At the r2SCAN meta-GGA level, BiCu₂Hg [Pmmn] (remark: without LO-TO splitting) shows an ω_max(Γ) of 201 cm⁻¹.
At the MACE-MPA-0 (machine-learned potential) level, Cu₄Zr₂Si₃Ge [Amm2] shows a transverse acoustic velocity vT in polycrystalline form of 3.167 km/s and a Debye characteristic temperature from elastic data of 429.7 K.
At the DFT-LDA level, NiPtNb₂ [I4/mmm] shows an average volume per atom of 15 Å^3/atom.
At the DFT (PBEsol) level, PbCuSr [I4₁md] (at the lattice parameters of SrCuGe) (remark: without LO-TO splitting) shows an ω_max(Γ) of 263 cm⁻¹.
According to PET-OMat-S (machine-learned potential), BeCdHgTe3 [P3m1] has a Voigt–Reuss–Hill shear modulus of 15.63 GPa, a Young's modulus E in the Hill approximation of 41.32 GPa, an elastic constant C11 of 56.94 GPa, an elastic constant C12 of 27.07 GPa, an elastic constant C13 of 26.11 GPa and an elastic constant C33 of 78.78 GPa.
According to r²SCAN+SOC, Lu₂AsTe [R3m] has a density of states within about 0.2 eV of the Fermi energy of 0.440 states/eV per atom and a mean Fermi velocity ⟨vF⟩ of 4.387 10⁵ m/s.
According to DFT (PBEsol), Cu₂RhTa [I-4m2] has an average volume per atom of 13 Å^3/atom.
According to PET-OMat-S (machine-learned potential), Zn₅S₃Te₂ [Imm2] has a lowest optical phonon frequency at Γ (imaginary shown as negative) of 46.64 cm⁻¹, a mean κ_lat (T = 300 K) of 7.862 W m-1 K-1 and an average lattice thermal conductivity of the isotopically pure crystal at 300 K of 8.145 W m-1 K-1.
According to DFT (PBEsol), BaAu2O2 [I41/amd] has an electron effective mass of 0.31 m_e.
According to ωB97X, CaMgTe2 [R-3m] (-3.6% biaxial strain in the (0001) plane) has a theoretical Eg^dir of 7.450 eV.
According to DFT-LDA, GaCsGeBrCl₅ [P1] has an average volume per atom of 30 Å^3/atom.
According to Stillinger-Weber (force field), Zn5SSe4 [R3m] (+2.4% biaxial strain in the (11-20) plane) has an average volume per atom of 23 Å^3/atom.
As measured, unstrained MgWO4 (wolframite, P2/c) has a highest zone-centre phonon of 916.8 cm⁻¹ (highest Raman-active mode (Ag); infrared modes not listed, Raman spectroscopy). According to r2SCAN meta-GGA, huanzalaite (magnesium tungstate) (+3.38% [100]/[010] shear strain) (remark: without LO-TO splitting) has an ω_max(Γ) of 923 cm⁻¹.
According to PET-OMAD-S (machine-learned potential), Ga₄Ca₂Sr [Immm] has an average volume per atom of 25 Å^3/atom.
According to r2SCAN meta-GGA, GaAu₂AgBa [I-4m2] has a density of states within about 0.2 eV of the Fermi energy of 0.388 states/eV per atom, a direction-averaged ωp of 4.904 eV, an unscreened plasma energy in the basal plane of 5.341 eV, an intraband plasma frequency ωp (E ∥ c) of 3.886 eV, a ρ × λ (directional average) of 15.98 10⁻¹⁶ Ω m² and a ρλ figure of merit for basal-plane transport of 13.50 10⁻¹⁶ Ω m².
At the PET-OMat-S (machine-learned potential) level, W₂VTa₃C₃ [P3m1] shows an average volume per atom of 13 Å^3/atom.
At the HSE06 hybrid DFT level, VCa₂O₃ [Immm] (uniaxial [010] strain of -1.6%) shows a longest O bond length in the first coordination shell of 2.415 Å and an average transverse strain of 0.296 %.
According to PET-MAD-S 1.6 (machine-learned potential), V4MoC4 [I4/m] has an average volume per atom of 10 Å^3/atom.
At the DFT (PBEsol) level, Mg₃SSeTe [Imm2] shows an average volume per atom of 27 Å^3/atom.
Measurements on Al0.4Ga0.6N (alloy, wurtzite, P63mc) find a band gap of 4.22 eV (film, 295 K, optical transmission). At the DFT (PBEsol) level, Al₂Ga₃N₅ [R3m] shows a theoretical Eg^dir of 2.384 eV.
According to DFT (PBEsol), MoTi₂WC₄ [R3m] (remark: without LO-TO splitting) has an ω_max(Γ) of 713 cm⁻¹.
At the r2SCAN meta-GGA level, Cu2CdPbS2Se2 [Fmm2] (on the lattice of Cu2CdVS2Se2) shows an average nearest-neighbor distance ⟨dNN⟩ of 2.316 Å and an average Pb-site bond length (4 nearest neighbors) of 2.561 Å.
According to vdW-DF-cx, AlNaCs₂Br₃F₃ [Fmm2] (remark: doubtful: it includes the strain energy of another functional's geometry) has an alloy formation enthalpy from the Fm-3m parent compounds Cs₂NaAlF₆ and Cs₂NaAlBr₆ of 50.65 meV/atom.
At the DFT (PBEsol) level, Al₂Se₅ [I4/m] ((001) plane strained biaxially by -0.5%) shows a total energy per atom referenced to zero strain of 0.249 meV/atom and a mean in-plane stress (negative in compression) of -0.263 GPa.